First-principles data

Pb₅S₄Se (Immm, No. 71)
functional: AM05
remark: doubtful: it includes the strain energy of another functional's geometry
ΔHf: -0.57 eV/atom

CoB (Pnma)
functional: PBE
remark: doubtful: it includes the strain energy of another functional's geometry
ΔHf: -0.40 eV/atom

SnGeO₄ (P2₁/c, No. 14)
functional: r²SCAN
ΔHf: -1.68 eV/atom

YTaMoW3 (R3m)
functional: PBE
ΔHf: 0.10 eV/atom

SiGe (R-3m, No. 166)
functional: SevenNet-l3i5 (machine-learned potential)
ΔHf: 0.01 eV/atom

BiInSe₃ (R3m, No. 160)
functional: PBE+D3(BJ)
ΔHf: -0.45 eV/atom

rock-salt TiN (Fm-3m)
functional: PBEsol
remark: doubtful: it includes the strain energy of another functional's geometry
ΔHf: -1.95 eV/atom
measured: formation enthalpy -336 kJ/mol (NaCl type, 298 K)

Ti₂TaPd₃SiGe₂ (Pm, No. 6)
functional: PBE
remark: doubtful: it includes the strain energy of another functional's geometry
ΔHf: -0.62 eV/atom

NiCu2Au (P2/m)
functional: PET-OMat-S (machine-learned potential)
ΔHf: 0.04 eV/atom

Ga₂Al₃P₂As₃ (Cm, No. 8)
functional: PET-OMat-S (machine-learned potential)
ΔHf: -0.46 eV/atom

Al₅PAs₄ (Imm2, No. 44)
functional: PET-OMat-S (machine-learned potential)
ΔHf: -0.51 eV/atom

In2Al5AsP6 (Cm)
functional: PET-MAD-S 1.6 (machine-learned potential)
ΔHf: -0.60 eV/atom

Al₄P₂NAs (Pm, No. 6)
functional: PET-OMat-S (machine-learned potential)
ΔHf: -0.56 eV/atom

HfZrCN (P3m1, No. 156)
functional: PBE
remark: doubtful: it includes the strain energy of another functional's geometry
ΔHf: -1.21 eV/atom

InGaAlP₃ (Imm2, No. 44)
functional: PBEsol
ΔHf: -0.38 eV/atom

GaAl₂P₃ (Imm2, No. 44)
functional: PBE
ΔHf: -0.57 eV/atom

YPtSb (F-43m, No. 216)
functional: PET-OMAD-S (machine-learned potential)
ΔHf: -1.23 eV/atom

Li₃PSe₃S (Cm, No. 8)
functional: PBE
ΔHf: -0.81 eV/atom

Pb5SSe2Te2 (R3m)
functional: vdW-DF-C09
remark: doubtful: it includes the strain energy of another functional's geometry
ΔHf: -0.55 eV/atom

Si₂C (Fd-3m, No. 227)
functional: r²SCAN
ΔHf: 0.81 eV/atom

PdTa₂S₄Se₂ (C2/m, No. 12)
functional: LDA
remark: doubtful: it includes the strain energy of another functional's geometry
ΔHf: -0.95 eV/atom

Sn₃HfO₈ (Pmmm, No. 47)
functional: revTPSS
remark: doubtful: it includes the strain energy of another functional's geometry
ΔHf: -2.23 eV/atom

LiH₂OBr (Cmcm, No. 63)
functional: PBEsol
ΔHf: -1.37 eV/atom
measured: formation enthalpy -662.4 kJ/mol, or -1.373 eV/atom (powder, 298.15 K, National Bureau of Standards evaluation of thermochemical measurements)

NiAl₃ (R-3m, No. 166)
functional: MACE-MPA-0 (machine-learned potential)
ΔHf: -0.22 eV/atom
measured: NiAl3 (ε, Pnma): formation enthalpy -150.7 kJ/mol